DFT results

Calculations on the (110) face of MgSc₅Ni₄ (P4/mmm) (8.9 Å film) with r²SCAN yield a mean distance to the nearest neighbour of 2.613 Å, a distance between the film's outermost nuclei of 6.857 Å and a shortest distance between two atoms of 2.473 Å. Calculations on a 2D sheet of CoSb₂O₃Br₂ with GGA-PBEsol yield an ionization energy of 4.92 eV. With GGA-PBEsol, we obtain for zinc orthovanadate (Zn₃V₂O₈) (R3̄m) a bulk modulus of 133 GPa. In experiments on Zn3V2O8 (orthorhombic ambient phase, Cmce), the bulk modulus is 120 GPa (300 K, high-pressure synchrotron powder XRD). With HSE, we obtain for an As-for-S substitution (As_S) (site 2 of 3) in wurtzite-stannite copper cadmium germanium sulfide (1 in 16) (remark: doubtful: it includes the strain energy of another functional's geometry) a substitution energy of 1.98 eV. With r²SCAN, we obtain for Sc₃Ni₂Ga (P4/mmm) a formation energy of -0.55 eV per atom. Calculations on neutral antisite Sn on the Ge sublattice (Sn_Ge) in Sr₂SnGe₂ (P4/mbm) (30-atom cell, from the pure elements) with SevenNet-l3i5 (machine-learned potential) (remark: doubtful: the cell's symmetry or starting geometry may have kept it from a lower structure) yield a formation energy of 0.02 eV. With GGA-PBEsol, we obtain for Ba₂ScO₄ (I4/mmm) (remark: without LO-TO splitting) a highest zone-center phonon of 520 cm⁻¹. Calculations on the (112̄0) face of RuNi₂Cu (R3m) (7.7 Å film) with HSE yield a density of states within about 0.2 eV of the Fermi level of 0.300 states/eV per atom, a spin polarisation near the Fermi level of -6.59 % and a largest spin moment on one atom of 1.662 μB. With rVV10, we obtain for a S-for-Se substitution (S_Se) (site 1 of 2) in Pd₃Se₄ (R3̄m) (1 in 16) a density of states within about 0.4 eV of the Fermi level of 0.449 states/eV per atom. Calculations on a 2D sheet of NiCuS₄ with GGA-PBEsol yield a work function of 4.99 eV. Calculations on the (010) surface of YCuSTe (P21/c) (11.0 Å film) with GGA-PBEsol yield a surface energy of 0.87 J/m². Calculations on a neutral missing Fe atom (Va_Fe) (4-fold site) in TaV₂Fe₃ (P4/mmm) (24-atom cell, from the pure elements) with PET-OMat-S (machine-learned potential) yield a formation energy of 1.83 eV. Calculations on a neutral missing P atom (V_P) in Ba₅Al₅P (P6̄m2) (44-atom cell) with GGA-PBEsol yield a density of states within about 0.4 eV of the Fermi level of 0.489 states/eV per atom. Calculations on a neutral missing O atom (V_O) (site 2 of 3) in Ag₂P₂O₇ (C2/m) (33-atom cell) with r²SCAN yield a mean outward shift of the defect site's first shell of neighbours of 0.379 Å and a largest shift of a host atom of 0.396 Å. With MACE-MPA-0 (machine-learned potential), we obtain for Pb substituting for Ta in Ta2Nb3Ru5 (P2/m) (1 in 6) a substitution energy of 2.04 eV. With MS-PBEl, we obtain for the (010) face of NbV₂W₃Mo₆ (Cmmm) (14.0 Å film) a computed band gap of 0.00 eV. With r2SCAN+rVV10, we obtain for a 2D sheet of PtSe₂Br₂ (C2/m) (3 layers) an electron affinity of 5.35 eV. Calculations on NiBi3 (Pnma) with HSE yield a computed band gap of 0.00 eV. Measurements on it find a band gap of 0 eV (orthorhombic, a metal, no gap). Calculations on a (001) thin film of RhPtPd₄ (about 13 Å thick (on the ordered crystal's own axes), with Ni for the outermost Pd) with GGA-PBEsol yield a density of states within about 0.2 eV of the Fermi level of 1.783 states/eV per atom, a spin polarisation near the Fermi level of -19.79 % and a largest spin moment on one atom of 1.022 μB. Calculations on NbMoHfTiO8 (P2) with HSE yield a largest spin moment on one atom of 2.494 μB. With HSE, we obtain for a neutral missing As atom (V_As) (site 5 of 5) in In₂Ga₅P₂As₅ (Imm2) (28-atom cell) a computed widest gap near the Fermi level of 0.224 eV and a computed gap between filled and empty levels of 0.000 eV. Calculations on anti-Ruddlesden–Popper Ca₄As₂O with DD-r2SCANH yield a computed band gap of 2.19 eV. Calculations on Sr₂UCuAgS₅ (Cm) with optPBE-vdW yield a magnetic moment of 0.20 μB per atom. Calculations on Cd₄ZnS₅ (R3m) with Stillinger-Weber (force field) yield a volume of 23.7 Å³ per atom.